First-principles data

| formula | symmetry | case | experiment | method | remark | result |
|---|---|---|---|---|---|---|
| TaPtCoZn | F-43m | - | - | PBEsol+SOC | not the ground state | density of states within about 0.2 eV of the Fermi level 0.750 states/eV per atom; largest spin moment on one atom 1.181 μB; largest orbital moment on one atom, in size 0.062 μB |
| Mg4La2AuAg | Amm2 | +2.4% biaxial strain in the (010) plane | - | GAM | doubtful: the average over energy may be far from the value at the Fermi level itself, and can even change the other way | density of states within about 0.4 eV of the Fermi level 0.984 states/eV per atom |
| NbAlF5 | Immm | - | - | MACE-MPA-0 (machine-learned potential) | without LO-TO splitting | highest zone-center phonon frequency 666 cm⁻¹ |
| Tl2MnSiSe4 | I-42m | - | - | PBEsol+DMFT | - | theoretical band gap 1.15 eV |
| Ba3Sc2HfO9 | P-3m1 | +0.5% biaxial strain in the (0001) plane | - | MVS | - | density of states within about 0.4 eV of the Fermi level 0.800 states/eV per atom |
| PbSi4O9 | C2 | - | - | r²SCAN | - | bulk modulus 150 GPa |
| Cs2GeCl2At2 | I4/mmm | on the lattice of Cs2SnCl2At2 | - | SCAN | - | mean electron effective mass 0.34 electron masses |
| C2H7N3O2 | P-1 | at 1 GPa | - | DFT-LDA | doubtful | hole mass (harmonic mean over directions) 3.051 m_e |
| AgPbSBr | P4/nmm | - | - | r2SCAN+rVV10 | - | density 5.100 g/cm³; mean distance to the nearest neighbour 2.677 Å; lattice constant a 4.559 Å; lattice constant c 13.38 Å; mean distance from the S site to its 4 nearest neighbours 2.724 Å |
| BaSiV2O8 | P-3m1 | - | - | GGA-PBEsol | - | mean electronic relative permittivity 3.798; long-wavelength refractive index (mean over directions) 1.949; birefringence (extraordinary less ordinary index) -0.087 |
| IrCo3Si8 | Cmmm | - | - | SevenNet-0 (machine-learned potential) | without LO-TO splitting | highest zone-center phonon frequency 381 cm⁻¹ |
| La4Zn3Cu | Pmm2 | - | - | r²SCAN | - | volume 26.3 Å³ per atom |
| ZrCoNi | Cmcm | on the lattice of TaCoNi | - | r²SCAN | - | theoretical band gap 0.00 eV |
| In2Al2Ga2Te5Se | Cm | +4.5% uniaxial strain along [010] | - | HSE06+D3 | - | theoretical band gap 1.33 eV |
| AuP3O8 | C2/m | - | - | SCAN+rVV10 | - | onset of strong absorption (10 per μm) 5.708 eV; reflectance at 589 nm 7.383 %; refractive index at 589 nm 1.746; extinction coefficient at 589 nm 0.000; refractive index at 193 nm 2.031; extinction coefficient at 193 nm 0.259 |
| In6GaAsP2Sb4 | Cm | - | - | SOGGA | - | formation energy -0.05 eV per atom |
| ZrCoNi6 | P4/mmm | - | - | HSE | - | volume 12.1 Å³ per atom |
| HfSSe | P63mc | - | - | DFT-LDA | - | theoretical band gap 0.41 eV |
| TaAsS | P4/nmm | - | - | MACE-MPA-0 (machine-learned potential) | - | volume 16.5 Å³ per atom |
| Mg | I4/mmm | - | Mg (hex, P63/mmc): band gap = 0 eV (a metal, no gap) | WC | - | theoretical band gap 0.00 eV |
| niobium disulphide | Pa-3 | - | NbS2 (3-layer polytype, R3m): bulk modulus = 57 GPa (powder X-ray diffraction in a diamond anvil cell to 14 GPa) | HSE06+D3(BJ) | - | bulk modulus 142 GPa |
| Ag12CuIn3 | P4/mmm | - | - | r²SCAN | - | density of states within about 0.4 eV of the Fermi level 0.292 states/eV per atom |
| MgHfF6 | P-31c | - | - | HSE06+BSE | - | median energy of the optical transitions 13.16 eV |
| C4H4GaI3N2 | P-1 | - | - | DFT-LDA | - | hole mass (harmonic mean over directions) 2.262 m_e |